{"formula": "SrAl2NbO6", "sg": "I-42m", "xc": "SevenNet-0 (machine-learned potential)", "remark": "without LO-TO splitting", "highest-frequency Γ mode without LO–TO splitting [cm-1]": 733}
{"formula": "Cu2ClI", "sg": "P3m1", "xc": "SevenNet-0 (machine-learned potential)", "remark": "without LO-TO splitting", "highest-frequency Γ mode without LO–TO splitting [cm-1]": 226}
{"formula": "InBPAs", "sg": "Pmm2", "xc": "PBEsol", "remark": "without LO-TO splitting", "highest-frequency Γ mode without LO–TO splitting [cm-1]": 600}
{"formula": "ZrGe2N4", "sg": "R3m", "xc": "PET-MAD-S 1.6 (machine-learned potential)", "remark": "without LO-TO splitting", "highest-frequency Γ mode without LO–TO splitting [cm-1]": 895}
{"formula": "GeZnSnO4", "sg": "Pmma", "xc": "MACE-MPA-0 (machine-learned potential)", "remark": "without LO-TO splitting", "highest-frequency Γ mode without LO–TO splitting [cm-1]": 636}
{"formula": "rock-salt LiCl", "xc": "PBEsol", "remark": "without LO-TO splitting", "highest-frequency Γ mode without LO–TO splitting [cm-1]": 206, "experiment": "LiCl (Fm-3m): highest zone-centre phonon 201 cm⁻¹ (film, far-infrared transmission)"}
{"formula": "CdZnSeTe", "sg": "Pmm2", "xc": "Stillinger-Weber (force field)", "remark": "without LO-TO splitting", "highest-frequency Γ mode without LO–TO splitting [cm-1]": 302}
{"formula": "ZrNb7", "sg": "P2/m", "xc": "SevenNet-0 (machine-learned potential)", "remark": "without LO-TO splitting", "highest-frequency Γ mode without LO–TO splitting [cm-1]": 149}